Be2PN3 (Cc); r2SCAN meta-GGA; volume 7.8 Å³/atom
RbCuO (I4/mmm); r2SCAN meta-GGA; volume 21.8 Å³/atom [measured: volume 22.04 Å³/atom (diffraction)]
KAg2BS3 (P2/c); r2SCAN meta-GGA; volume 21.4 Å³/atom
cubic spinel germanium(IV) nitride; r2SCAN meta-GGA; volume 9.9 Å³/atom